| Compound | Space group | System | Functional | Calculated band gap [eV] | observed |
|---|---|---|---|---|---|
| ScGaB2N4 | Cmmm, no. 65 | - | r²SCAN | 0.00 | - |
| In2Al2AsSb3 | P-4m2, no. 115 | - | DD-PBE0 | 0.69 | - |
| K3BrCl2F6 | C2/m, no. 12 | - | HISS | 5.88 | - |
| Hf2RhAu3 | P4mm, no. 99 | - | r2SCAN-L | 0.00 | - |
| Ti3Co2Ir3 | P-62m, no. 189 | uniaxially strained by -3.6% along [0001], zero transverse strain | r2SCAN+SOC | 0.00 | - |
| Rb2PdF2Cl2 | Pmm2, no. 25 | - | r²SCAN | 1.83 | - |
| YC (yttrium monocarbide) | R-3m, no. 166 | - | rev-vdW-DF2 | 0.00 | - |
| KNaPb2Br6 | R3, no. 146 | - | GGA-PBEsol | 2.61 | - |
| Ge2S3Te | Pm, no. 6 | using the Hf2S3Te cell parameters | HSEsol | 0.00 | - |
| ZnGa2GeN4 | Pm, no. 6 | - | LC-ωPBE | 7.69 | ZnGa2GeN4 (alloy, P63mc): band gap 3.02 eV |
| AgBiF4 | P4/mmm, no. 123 | - | HSE | 3.81 | - |
| Be5Sc | P6/mmm, no. 191 | - | HSE | 0.00 | - |
| CsLi2Cl3 | Immm, no. 71 | - | evGW0@r2SCAN | 8.41 | - |
| Rb2Mg2H4ClF | I4/mmm, no. 139 | - | HSE | 3.09 | - |
| Mg3ZnSe4 | P-43m, no. 215 | - | HSE | 3.23 | - |
| K2ClBr | R-3m, no. 166 | - | DSH | 7.88 | - |
| Li2O (lithia) | P4_2/mnm, no. 136 | - | HSE12s | 5.49 | Li2O (Fm-3m): band gap 8.0 eV (single crystal) |
| AlNbO4 (aluminium niobate) | Cmmm, no. 65 | - | RS-DDH | 3.37 | - |
| CsAgSeF6 | P312 | on the lattice of CsKSeF6 | HSE | 5.37 | - |
| MgLa2SnO6 | R-3, no. 148 | +1.6% uniaxial strain parallel to [0001] | HISS | 7.20 | - |
| CdZn2SSe2 | Cm, no. 8 | - | HSE | 2.11 | - |
| AlN | Fm-3m | - | B1WC | 6.11 | AlN (wurtzite, P63mc): band gap 6.2 eV (298 K) |
| CdTe (cadmium(II) telluride) | R3m, no. 160 | - | DD-RSH-CAM | 1.82 | CdTe (zincblende, F-43m): band gap 1.49 eV (298 K, direct) |
| ZnCN2 (zinc carbodiimide) | I-42d, no. 122 | -0.5% uniaxial strain parallel to [110] | HSE | 4.86 | unstrained ZnCN2 (I-42d): band gap 4.32 eV (indirect gap) |